Calculated properties

At the DFT-r2SCAN level, Li3Sr3Ni4N4 [No. 71] shows a volume of 17 Å³ per atom.

At the r2SCAN+rVV10 level, Zn2GaF8 [P-1] shows a volume of 12 Å³ per atom.

According to r2SCAN+rVV10, SnIr2S5 [P2/m] has a volume of 19 Å³ per atom.

According to DFT-r2SCAN, ScOsGe [No. 189] has a volume of 16 Å³ per atom.

According to r2SCAN+rVV10, SnAs [C2/m] has a volume of 28 Å³ per atom.

According to DFT-r2SCAN, high-temperature hexagonal BaAl2O4 has a volume of 15 Å³ per atom. When it is measured, the volume is 14.88 Å³/atom (diffraction).

At the r2SCAN+rVV10 level, MnFeTe2 [No. 115] shows a volume of 27 Å³ per atom.

At the r2SCAN+rVV10 level, a random alloy of BN0.625P0.375 [P63/mmc] (remark: The cell didn't keep the structure that is given, since its atoms moved up to 1.5 Å from their sites, the atoms of one kind of site moved 0.48 Å together and it was strained by 20%, so its values are those of a distorted form) shows a volume of 13 Å³ per atom.

At the DFT-r2SCAN level, a random alloy of LaTi0.5Cr1.5Al20 [Fd-3m] shows a volume of 17 Å³ per atom.

According to DFT-r2SCAN, Ca3Al3SbSi2O14 [No. 150] has a volume of 12 Å³ per atom.

At the DFT-r2SCAN level, NbVP [Pnma] shows a volume of 14 Å³ per atom.

According to DFT-r2SCAN, a random solid solution of Pb0.5Rh0.5O2 [No. 136] has a volume of 12 Å³ per atom.

At the DFT-r2SCAN level, a random solid solution of Sn0.238Ge0.762O2 [No. 136] shows a volume of 10 Å³ per atom.

According to DFT-r2SCAN, Gd2Ru2O7 [Fd-3m] has a volume of 12 Å³ per atom.

According to DFT-r2SCAN, a random solid solution of V0.5Hf0.5B2 [No. 191] has a volume of 9 Å³ per atom.

At the r2SCAN+rVV10 level, Na2SeI6 [No. 148] shows a volume of 36 Å³ per atom.

According to r2SCAN+rVV10, telluronevskite (Bi3TeSe2) has a volume of 32 Å³ per atom.

At the r2SCAN+rVV10 level, a random alloy of NbSe1.5S0.5 [P63/mmc] shows a volume of 22 Å³ per atom.

At the r2SCAN+rVV10 level, a random alloy of B0.967V0.033N [P63/mmc] (remark: The cell didn't keep the structure that is given, since its atoms moved up to 1.1 Å from their sites, so its values are those of a distorted form) shows a volume of 9 Å³ per atom.

According to r2SCAN+rVV10, C8H7NdO9 [No. 2] has a volume of 9 Å³ per atom.

At the DFT-r2SCAN level, a random alloy of Ga0.867Ir0.133As [F-43m] shows a volume of 23 Å³ per atom.

According to DFT-r2SCAN, a random solid solution of Sc0.5Mg0.5Se [No. 225] has a volume of 20 Å³ per atom.

According to DFT-r2SCAN, a random solid solution of Ir0.25Pt0.75Ge [No. 62] has a volume of 16 Å³ per atom.

According to DFT-r2SCAN, BaSr(O2)2 [No. 12] has a volume of 16 Å³ per atom.